DFT results

According to PBEsol, TiVSi4 [P21/m] has a volume per atom of 13.3 Å³ per atom.

According to MACE-MPA-0 (machine-learned potential), MnCo2Pd5 [Pm] has a formation energy per atom of -0.04 eV/atom.

At the SevenNet-l3i5 (machine-learned potential) level, Sr2HfMnO6 [P4/mmm] (under uniaxial strain of +4.5% in the [100] direction, other dimensions fixed) (remark: not the ground state) shows a strain energy of 21.09 meV per atom and a uniaxial stress (tension positive) of 10.78 GPa.

According to LDA, a two-dimensional crystal of Cu2WS2Se2 (-1.6% in-plane biaxial strain) (remark: doubtful) has a VBM depth below vacuum of 5.73 eV.

According to PBEsol+U, TiSiO4 [Cmmm] has an electron band mass of 0.86 m₀.

According to vdW-DF-cx, CuMnO2 [P-1] (+1.2% biaxial strain parallel to (100)) has an electron band mass of 0.91 m₀.

At the PBEsol level, Mg2CeLa [Fm-3m] (+0.5% biaxial strain parallel to (001)) shows a magnetization M of 0.22 Bohr magnetons per atom.

At the r2SCAN level, Cd4Zn2S3Se3 [P3m1] shows a unit-cell edge length a of 4.124 angstrom, a length of lattice vector c of 20.48 angstrom, a calculated density of 5.028 g/cc and a mean nearest-neighbour (NN) spacing of 2.485 angstrom.

At the revPBE+D3 level, alpha-CsCl (-1% biaxial strain parallel to (111)) shows a volume per atom of 38.3 Å³ per atom. Experiment gives unstrained CsCl (Pm-3m) a volume of 35.04 Å³/atom (diffraction).

According to optB88-vdW, a sheet of TiSnS4 has an average in-plane Young's modulus of the sheet of 62.66 N/m.

According to SevenNet-0 (machine-learned potential), AgIn2N [P4/mmm] has a formation energy per atom of 0.69 eV/atom.

At the PET-OMAD-S (machine-learned potential) level, HfSi6C7 [R3m] shows a lowest zone-centre optic mode frequency (negative when imaginary) of -75.52 cm-1.

According to PBE, Ta2MoVC4 [C2/m] has a volume per atom of 10.4 Å³ per atom.

At the PBE level, RuNiAl2 [P4/mmm] (+0.8% [001] uniaxial strain) shows a lowest zone-centre optic mode frequency (negative when imaginary) of 158.0 cm-1.

At the LDA level, C40 VSi2 [P6422] shows a volume per atom of 12.2 Å³ per atom. Experimentally, it has a volume of 12.82 Å³/atom (diffraction).

According to PBE, SnSi2O6 [C2] (-0.8% biaxial strain parallel to (001)) has a strain energy of 0.496 meV per atom and an average in-plane stress (tensile positive) of -0.477 GPa.

According to PBEsol, Co5PdGe2Si [Amm2] (at the lattice parameters of Pt5PdGe2Si) has a D(E) averaged from about 0.2 eV below to about 0.2 eV above E_F of 1.230 states/eV per atom, a spin polarisation in the vicinity of the Fermi level of -77.84 % and a largest local spin magnetic moment μ_spin of 1.398 Bohr magnetons.

According to PBE, WCo3GeSi3 [R3] has a formation energy per atom of -0.28 eV/atom.

According to revPBE+SOC, InGaAlP3 [Pmm2] has a computed band gap E_g of 1.39 eV.

According to WC, Mn2Te3 [R-3c] (+1.6% biaxial strain parallel to (0001)) has a D(E) averaged from about 0.2 eV below to about 0.2 eV above E_F of 0.736 states/eV per atom and a largest local spin magnetic moment μ_spin of 2.894 Bohr magnetons.

At the rVV10 level, AlB3N4 [Amm2] shows a formation energy per atom of -0.94 eV/atom.

At the GW (G0W0 from PBE) level, CaSnO3 [P4mm] shows a computed band gap E_g of 3.55 eV. When CaSnO3 (Pnma) is measured, the optical gap is 4.44 eV (at an unstated temperature).

According to MACE-MPA-0 (machine-learned potential), a sheet of CoCl2 (+1% uniaxial strain in its plane, at right angles to a shortest lattice vector) has a strain energy of 0.429 meV per atom and an in-plane uniaxial stress (+ tensile, − compressive) of 0.376 N/m.

At the PBE level, CdZnW2O8 [P2] (remark: doubtful) shows an orientationally averaged effective hole mass (harmonic average) of 2.232 m₀.

At the PBEsol level, Ti2Ga6C [Fm-3m] shows a unit-cell edge length a of 8.134 angstrom and a calculated density of 6.493 g/cc.

At the revTPSS level, SnSi2C3 [P3m1] (-1% biaxial strain in the (0001) plane) shows a strain energy of 3.470 meV per atom and an average in-plane stress (tensile positive) of -4.409 GPa.

According to PBE, Y3Sc4InN8 [Pm] (P = 6 GPa) has a longest Sc–neighbour distance in the first coordination sphere of 2.402 angstrom and a change in cell volume of -3.208 %.

At the PBE level, rutile NiF2 [P42/mnm] shows a unit-cell edge length a of 4.720 angstrom, a length of lattice vector c of 3.095 angstrom, a calculated density of 4.656 g/cc and a mean nearest-neighbour (NN) spacing of 2.024 angstrom. In the lab, it shows a = 4.65, c = 3.083 Å (rutile) and a density of 4.72 g/cm³ (pycnometry in benzene).

According to revTPSS, MnSiCO [Cm] (+0.75% biaxial strain parallel to (001)) has an orientationally averaged effective hole mass (harmonic average) of 1.151 m₀ and a largest local spin magnetic moment μ_spin of 4.169 Bohr magnetons.

According to PBE, Ga5AlAs6 [C222] (+2% biaxial strain in (001), no Poisson relaxation) has a strain energy of 8.161 meV per atom and an average in-plane stress (tensile positive) of 2.642 GPa.

According to PBEsol, NbV [Pm-3m] has a calculated density of 7.800 g/cc, a mean nearest-neighbour (NN) spacing of 2.709 angstrom, a unit-cell edge length a of 3.129 angstrom and an avg. NN distance at the V site (8 neighbors) of 2.709 angstrom.

At the PBE level, RuPb2TaO6 [Fm-3m] shows a formation energy per atom of -1.63 eV/atom.